DFT results

When BaSrTi₂O₆ (BST50) (space group Fm3̄m) is calculated with DFT-HSE06, the calculated band gap is 3.17 eV. As measured, Ba0.5Sr0.5TiO3 (alloy, Pm-3m) has an optical gap of 3.2 eV (film, spin-coated at 8000 rpm on Si, annealed at 850 C, Tauc plot from reflectance).

We ran optB88-vdW on a two-dimensional structure of 1T-niobium disulfide (N = 3 layers) and found that its calculated band gap is 0.00 eV. Experimentally, bulk NbS2 (2H, P63/mmc) has a band gap of 0 eV (a metal, no gap).

When MgCd2Zn2HgO6 (space group Cm) is calculated with PBE0, the calculated band gap is 2.06 eV.

We ran DFT-PBE on a (001)-oriented surface of HfPtSi (space group Pnma) (d_slab = 7.6 Å) and found that its calculated band gap is 0.00 eV.

When ZrSnSe4 (space group P2/m) is calculated with DFT (LDA), the calculated band gap is 0.00 eV.

When monoclinic zinc diphosphide is calculated with DFT-PBE, the calculated band gap is 0.75 eV. When ZnP2 (P21/c) is measured, the band gap is 1.6 eV (a direct gap, at an unstated temperature, from exciton absorption spectra).

When a (010)-oriented surface of ZnCd₂Hg₃S₃Te₃ (space group Cm) (d_slab = 6.5 Å) is calculated with DFT-HSE06, the calculated band gap is 1.80 eV.

We ran DFT (LDA) on the (010) surface of In2GaP3 (space group Imm2) (12.1 Å film) and found that its calculated band gap is 1.06 eV.

When a two-dimensional structure of ZrSn₂Se₆ (space group C2/m) (1L) is calculated with rev-vdW-DF2, the calculated band gap is 0.22 eV.

We ran HSE03 on MoAsF (space group R3m) and found that its calculated band gap is 1.65 eV.

We ran HSE06@PBE on the (0001) surface of alpha-quartz SiO2 (space group P3121) (12.7 Å film) and found that its calculated band gap is 5.69 eV. Measurements on bulk SiO2 (quartz, P3121) find a band gap of 9.0 eV (approximate).

We ran DFT-PBEsol on a (101̄0)-oriented surface of CoAg (space group P6₃/mmc) (d_slab = 4.6 Å) and found that its calculated band gap is 0.00 eV.

When LiGaO₂ (lithium gallate) (space group Pna2₁) is calculated with DFT-HSE06, the calculated band gap is 5.04 eV. In experiments on LiGaO2 (Pna21), the band gap is 5.6 eV (powder, optical band gap).

When PbGe₃STeSe₂ (space group Pm) is calculated with rev-vdW-DF2, the calculated band gap is 0.15 eV.

When WMoS2Se2 (space group Cm) is calculated with DFT-PBEsol, the calculated band gap is 0.85 eV. When WMoS2Se2 (alloy, P63/mmc) is measured, the optical gap is 1.74 eV (nanostructure, UV-Vis absorbance).

When a (110)-oriented surface of ordered Ge₀.₅Si₀.₅O₂ (space group C222₁) (d_slab = 15.2 Å) is calculated with DFT-r2SCAN, the calculated band gap is 4.79 eV.

When the (010) surface of BaSnS2 (space group P21/c) (12.1 Å film) is calculated with HSE06@PBE, the calculated band gap is 2.61 eV. Measurements on bulk BaSnS2 (monoclinic, P21/c) find a band gap of 2.4 eV.

When PdPtCd₄Zn₂ (space group Pmm2) is calculated with DFT-PBE, the calculated band gap is 0.00 eV.

When ordered AlSb₀.₇₅P₀.₂₅ (space group P4̄3m) is calculated with GW (G₀W₀@PBE), the calculated band gap is 1.34 eV.

We ran PBE0@PBE on Ge2Si3 (space group C2/m) and found that its calculated band gap is 1.62 eV.

When the (111) surface of vacancy-ordered double perovskite Rb2TiCl6 (space group Fm-3m) (22.8 Å film) is calculated with DFT (LDA), the calculated band gap is 2.04 eV.

When Ti₄TaNbRu₆ (space group Amm2) is calculated with PW91, the calculated band gap is 0.00 eV.

When LaY₅Nb₂O₁₄ (space group C2/m) is calculated with HSE06@PBE, the calculated band gap is 4.90 eV.

We ran DFT-HSE06 on a sheet of Bi2AsSb3Se4Te5 and found that its calculated band gap is 0.94 eV.

We ran DFT-HSE06 on antifluorite Li2Se (space group Fm-3m) and found that its calculated band gap is 3.86 eV.

When a two-dimensional structure of Al₂Ga₄Se₃S₃ is calculated with HSEsol, the calculated band gap is 2.93 eV.

We ran HSE06@PBE on ZnTa₂O₆ (zinc tantalate) (space group C2) and found that its calculated band gap is 5.82 eV. In experiments on ZnTa2O6 (Pbcn), the band gap is 4.36 eV.

We ran DFT-PBEsol on a (112̄0)-oriented surface of wurtzite gallium arsenide (space group P6₃mc) (d_slab = 4.0 Å) and found that its calculated band gap is 1.74 eV. Experiment gives bulk GaAs (F-43m) a band gap of 1.43 eV (bulk).

We ran DFT-HSE06 on a (001)-oriented surface of CsI (cesium iodide) (space group Fm3̄m) (d_slab = 7.6 Å) and found that its calculated band gap is 4.91 eV. Measurements on bulk CsI (Pm-3m) find a band gap of 6.2 eV.

We ran HSE06@PBE on a (112̄0)-oriented surface of SnGeSi₄ (space group P3m1) (H-terminated 6.1 Å slab) and found that its calculated band gap is 2.08 eV.

We ran r2SCAN+rVV10 on a two-dimensional structure of NbZrS₂Te₂ (space group P2/m) (N = 2 layers) and found that its calculated band gap is 0.00 eV.

We ran DFT-PBE on a two-dimensional structure of rhombohedral tungsten disulfide (1L) and found that its calculated band gap is 1.93 eV. Experimentally, WS2 (R3m) has a band gap of 2.38 eV (nanostructure, 1 layer, 295 K, scanning tunnelling spectroscopy).